hexagonal InGa3Se4 (space group P63mc) was studied in AMSET (on r2SCAN's bands), where its mobility of electrons in the photodiode equals 589.9 cm²/(V s) and its mobility of holes in the photodiode equals 90.2 cm²/(V s).

rock-salt SrTe was studied in r2SCAN+rVV10, where its density equals 4.81 g/cm³, its energy above competing phases equals -337 meV/atom and its cohesive energy equals 4.25 eV/atom. Experiment gives it a density of 4.83 g/cm³ (rock-salt) and a cohesive energy of 660 kJ/mol (heats of formation).

Within r2SCAN+rVV10, monoclinic Li2Ca3Zn2P4 (space group C2/m) is found to have a volume of 19.6 Å³ per atom.

Within r2SCAN, intrinsic part, bands filled at 300 K, TlRhTe2 (space group R-3m) is found to have a spin Hall conductivity in r2SCAN with the spin along its own flow of 43 ħ/e S/cm and a spin Hall conductivity in r2SCAN of 134 ħ/e S/cm.

Within DFT (r2SCAN), a (101)-oriented surface of monoclinic Sc5SiTe5 (space group C2/m) is found to have a work function of 4.02 eV.

Within DFT (r2SCAN), monoclinic TaON (space group C2/m) is found to have a density of 8.68 g/cm³, an energy above competing phases of 44 meV/atom and a cohesive energy of 7.30 eV/atom.

Ca2CeO4 (space group Pbam) was studied in DFT (r2SCAN), where its bulk modulus equals 112 GPa.

Within DFT (r2SCAN), monoclinic Ca5Al2 (space group P21/m) is found to have a density of 1.86 g/cm³, an energy above competing phases of 22 meV/atom, a cohesive energy of 2.68 eV/atom and a states at Fermi level of 0.32 per eV per atom.

A (301)-oriented surface of tetragonal Na2CdSnS4 (space group I-4) was studied in r2SCAN+rVV10, where its surface energy equals 0.51 J/m².

monoclinic Y2Ir2Si (space group C2/c) was studied in DFT (r2SCAN), where its density equals 9.94 g/cm³, its energy above competing phases equals 23 meV/atom, its cohesive energy equals 6.46 eV/atom and its states at Fermi level equals 0.67 per eV per atom.

Within HSEsol, tetragonal K2HgSnTe4 (space group I-42m) is found to have an electronic permittivity of 7.55, a lowest optical vibration at Γ of 33 cm⁻¹ and a highest vibration at Γ, with the longitudinal shift of 205 cm⁻¹.

orthorhombic MnNiP (space group Pnma) was studied in DFT (r2SCAN), where its calculated band gap equals 0.00 eV.

triclinic CaAsP2 (space group P-1) was studied in DFT (r2SCAN), where its free path beyond which half of the heat is carried at 300 K by the Boltzmann equation in r2SCAN equals 29.4 nm, its share of the heat-carrying phonons' scattering that is by four-phonon collisions at 300 K by the Boltzmann equation in r2SCAN equals 6.6 % and its rise in the lattice thermal conductivity in r2SCAN at 300 K with one isotope of each element equals 0.4 %.

orthorhombic HoAlO3 (space group Pnma) was studied in hybrid DFT (HSE06) (remark: 4f levels left out), where its calculated least direct gap equals 7.65 eV.

Within DFT (r2SCAN), a (001)-oriented surface of tetragonal Gd2Ti2O5Te2 (space group I4/mmm) is found to have a surface energy of 0.05 J/m².

KMn6O12 (space group I4/m) was studied in r2SCAN+U (remark: without LO-TO splitting), where its top optical phonon equals 763 cm⁻¹.

A (001)-oriented surface of monoclinic Pa3Au4Zn2 (space group C2/m) was studied in r2SCAN+rVV10, where its work function equals 3.77 eV.

NbNi2B2 (space group C2/m) was studied in DFT (r2SCAN), where its calculated band gap equals 0.00 eV.

Within r2SCAN+rVV10, Cd2SeS (space group I-42d) is found to have a density of 5.23 g/cm³, an energy above competing phases of 4 meV/atom and a cohesive energy of 2.86 eV/atom.

A (100)-oriented surface of tetragonal PtAg8 (space group I4/mmm) was studied in DFT (r2SCAN), where its surface energy equals 1.11 J/m².

Within DFT (r2SCAN), orthorhombic Ho2Pt8B (space group Amm2) is found to have an energy of formation of -0.82 eV per atom.

Sc4SnS2 (space group Pnma) (no spin) was studied in DFT (r2SCAN), where its density equals 4.25 g/cm³, its cohesive energy equals 5.06 eV/atom and its states at Fermi level equals 0.58 per eV per atom.

Within DFT (r2SCAN), orthorhombic KCu2NbSe4 (space group Ama2) is found to have a volume of 26.2 Å³ per atom. Measurements on it find a volume of 25.42 Å³/atom (diffraction).

trigonal SnSiO4 (space group P3121) was studied in DFT (r2SCAN), where its energy of formation equals -2.23 eV per atom.